{"formula": "HgMg2F6", "sg": "#136", "xc": "r²SCAN", "bulk modulus K [GPa]": 95}
{"formula": "IrBiS3", "sg": "#62", "xc": "HSE06", "theoretical band gap [eV]": 1.06}
{"formula": "Y13N15", "sg": "#65", "xc": "r²SCAN", "atomic volume [Å³ per atom]": 15.4}
{"formula": "HfTiCN", "sg": "R3m", "xc": "r²SCAN", "bulk modulus K [GPa]": 264}
{"formula": "In4LaBa2B4N4", "sg": "#42", "xc": "r²SCAN", "modulus of rigidity [GPa]": 37, "Young's modulus [GPa]": 92}
{"formula": "PbZnAlF7", "sg": "C2/c", "xc": "HSE06", "theoretical minimum direct band gap [eV]": 7.14}
{"formula": "SnFe6Rb6Si17O48", "sg": "#1", "case": "neutral oxygen vacancy (V(O)), O-rich chemical potentials", "xc": "r²SCAN+U", "E_form [eV]": 2.55}
{"formula": "Ga16Co15U", "sg": "#225", "xc": "r²SCAN", "atomic volume [Å³ per atom]": 12.4}
{"formula": "MnN4", "sg": "#141", "xc": "r²SCAN", "volumetric mass density [g cm⁻³]": 2.58, "E_compound − E_competing phases [meV atom⁻¹]": 339, "cohesive energy of the solid [eV atom⁻¹]": 4.37, "N(EF) [per eV per atom]": 0.21}
{"formula": "Ru3LaB2", "sg": "#191", "case": "(30-31) slab", "xc": "r²SCAN", "γ_surf [J/m²]": 1.97}
{"formula": "Sc2Te3", "sg": "#12", "xc": "r²SCAN+rVV10", "modulus of rigidity [GPa]": 21, "Young's modulus [GPa]": 53}
{"formula": "Zr6In4C3H2", "sg": "P-3m1", "xc": "r²SCAN", "magnetic moment per atom [Bohr magnetons per atom]": 0.00}
{"formula": "Zn19Zr19NbN40", "sg": "Cm", "xc": "r²SCAN", "bulk modulus K [GPa]": 183}
{"formula": "Au5Cu", "sg": "#44", "xc": "r²SCAN", "E_form [eV atom⁻¹]": 0.03}
{"formula": "Zr33Pt8N30", "sg": "#2", "xc": "r²SCAN", "E_form [eV atom⁻¹]": -1.75}
{"formula": "FeOF", "sg": "#10", "xc": "r²SCAN+U", "modulus of rigidity [GPa]": 68, "Young's modulus [GPa]": 177}
{"formula": "ordered Mg0.75Zn0.25O", "sg": "#139", "case": "(112) slab", "xc": "the study of adsorption in HSE06 (starting from r²SCAN's structures)", "hydrogen adsorption energy calculated with the HSE06 hybrid functional [eV]": -0.03}
{"formula": "HfMgGe3O9", "sg": "#2", "case": "(10-3) slab", "xc": "r²SCAN", "valence band maximum below the vacuum level [eV]": 7.13}
{"formula": "Ba3Si4Se", "sg": "#62", "xc": "r²SCAN", "E_form [eV atom⁻¹]": -0.93}
{"formula": "Ni3Ge2", "sg": "#62", "xc": "r²SCAN", "magnetic moment per atom [Bohr magnetons per atom]": 0.00}
{"formula": "PtNiW", "sg": "#62", "xc": "r²SCAN", "magnetic moment per atom [Bohr magnetons per atom]": 0.00}
{"formula": "Fe3Al2Si3", "sg": "P-4n2", "xc": "HSE06", "theoretical band gap [eV]": 0.80, "measured": "Fe3Al2Si3 (P-1): band gap = 0.18 eV (polycrystal, Arrhenius plot of resistivity)"}
{"formula": "Pd3LaS4", "sg": "#223", "case": "(211) slab, slab: large", "xc": "RPBE", "remark": "relaxed again to a volume 11% larger than its try's", "Ead of O using RPBE [eV]": 0.82}
{"formula": "SnPO4", "sg": "#14", "xc": "HSE06", "theoretical band gap [eV]": 4.78}